Computed values

Formula; Symmetry; Case; Method; Remark; Result; measured
AlBGa3Sb5; R3m, no. 160; +2% biaxial strain in the (0001) plane; DFT-r2SCAN; -; atomic volume 27.7 Å^3/atom; -
Ge4SSeTe2; C2/m, no. 12; -; DFT-PBEsol; doubtful: the gap is so narrow that the bands may be crossed or inverted; calculated minimum direct band gap 0.067 eV; -
rock-salt YSe; Fm-3m; -; PET-OMat-S (machine-learned potential); -; bulk modulus 75 GPa; bulk modulus = 82 GPa (powder, high-pressure energy-dispersive XRD)
Cd2MnN4P; Fmm2, no. 42; -; DFT-r2SCAN; -; magnetic moment 0.00 μB/atom; -
CIn2Sn; P6_3/mmc, no. 194; -; DFT-PBEsol; -; density of states within about 0.2 eV of the Fermi energy 0.271 states/eV per atom; -
Sc3InAlN5; R3m; at 4 GPa; DFT-PBEsol; -; CBM effective mass 0.45 m0; -
Sr2CoZnO2Se2; P3m1; -; mBEEF; -; largest single-site spin moment (m_max) 2.473 μB; -
FeMn5Pd6; C2/m, no. 12; -; DFT-HSE06; not the ground state; formation energy -0.51 eV per atom; -
CrNbO6Sr2; C2/m, no. 12; spins alternating (110) planes; DFT-HSE06; -; magnetic moment 0.00 μB/atom; -
Ag2CuS4Sb; I-42m, no. 121; -; DFT-HSE06; doubtful: it includes the strain energy of another functional's geometry; formation energy -0.20 eV per atom; -
B3N; Cmmm; -; optPBE-vdW; -; formation energy 0.46 eV per atom; -
BiBr2Pb4Sb; P-1, no. 2; -; SevenNet-l3i5 (machine-learned potential); -; "shear modulus (VRH average) 6.79 GPa; E_VRH 18.80 GPa; Γ-point frequency of the computational cell's topmost phonon branch 98.14 cm-1; ΔE vs. P2/m order 44.34 meV per atom; Poisson's ratio (Hill) 0.385; longitudinal wave velocity of the polycrystalline aggregate 2.148 km/s"; -
2H-tantalum disulphide; -; -; HSE06+D3(BJ); -; atomic volume 18.0 Å^3/atom; volume = 19.18 Å³/atom (diffraction)
BaCaCo4Ge8Mg4Sr2; I4/mmm, no. 139; -; DFT-PBEsol; -; density of states within about 0.4 eV of the Fermi energy 0.604 states/eV per atom; -
ZrIn2; I41/amd; -; MS-PBEl; doubtful: it includes the strain energy of another functional's geometry; formation energy -0.39 eV per atom; formation enthalpy = -114.6 kJ/mol, or -0.3959 eV/atom (298 K, drop solution calorimetry in liquid aluminium)
AuNi; R-3m, no. 166; on the lattice of PtAu; DFT-PBEsol; -; "density of states within about 0.2 eV of the Fermi energy 1.500 states/eV per atom; average electron speed at the Fermi level 2.614 10⁵ m/s; spin polarisation near the Fermi level -72.68 %; largest single-site spin moment (m_max) 0.569 μB"; -
cubic CsFeO2; -; -; r2SCAN+rVV10; not the ground state; formation energy -1.67 eV per atom; -
Hf3O; R32; -; DFT-PBEsol; -; density of states within about 0.4 eV of the Fermi energy 0.500 states/eV per atom; -
NaAu3ZrSe2S2; Cmm2; -; DFT-r2SCAN; doubtful: two programs disagree under PBEsol; lattice constant a 8.481 Å; -
LaMg2O6Ta; R3, no. 146; -; DFT-PBEsol; -; ε(0) 18.3; -
Cs4K2PSb; P-6m2, no. 187; +2% uniaxial strain along [0001]; DFT-r2SCAN; doubtful; hole conductivity effective mass (directional harmonic mean) 1.626 m0; -
AlMn3Ta2; P4/mmm, no. 123; -3.6% biaxial strain in the (110) plane, other dimensions held; DFT-PBEsol; -; "density of states within about 0.2 eV of the Fermi energy 0.875 states/eV per atom; spin polarisation near the Fermi level -62.27 %; largest single-site spin moment (m_max) 0.750 μB; energy relative to the unstrained structure 62.95 meV per atom; mean biaxial stress (tension positive) -22.46 GPa"; -
KMoBr6; R-3m; on the lattice of RbMoBr6; DFT-HSE06; -; largest single-site spin moment (m_max) 0.915 μB; -
C2Ge2PbSi3; P-4m2, no. 115; -; DFT-HSE06; -; density of states within about 0.2 eV of the Fermi energy 0.144 states/eV per atom; -
CuHfNb2; P4/mmm, no. 123; -; DFT-PBEsol; -; atomic volume 17.0 Å^3/atom; -
Hg4Se2Te5Zn3; R3m, no. 160; -; PET-OMat-S (machine-learned potential); -; minimum optical phonon frequency ω_min at the Γ point (imaginary modes negative) 15.27 cm-1; -
C12H10N2Te2; P1, no. 1; at 1.5 GPa; r2SCAN+D3(BJ); -; calculated minimum direct band gap 1.740 eV; -
GeHf2SiV2; I4mm, no. 107; -; GAM; -; formation energy -0.77 eV per atom; -
Ga2NSb; P3m1, no. 156; +1.5% shear strain between [1-100] and [0001]; DFT-PBEsol; -; "average nearest-neighbor distance ⟨d_NN⟩ 2.154 Å; minimum distance from N to its nearest neighbors 1.949 Å; longest N bond length in the first coordination shell 2.099 Å"; -
Ta2Ru3IrCo2; Pmm2; -; DFT-r2SCAN; -; density of states within about 0.2 eV of the Fermi energy 0.917 states/eV per atom; -
BePbSe4Zn2; P3m1, no. 156; -; DFT (LDA); -; hole conductivity effective mass (directional harmonic mean) 0.402 m0; -
As2NiO9Sr3; P-3m1, no. 164; -; DFT-PBEsol; -; atomic volume 11.3 Å^3/atom; -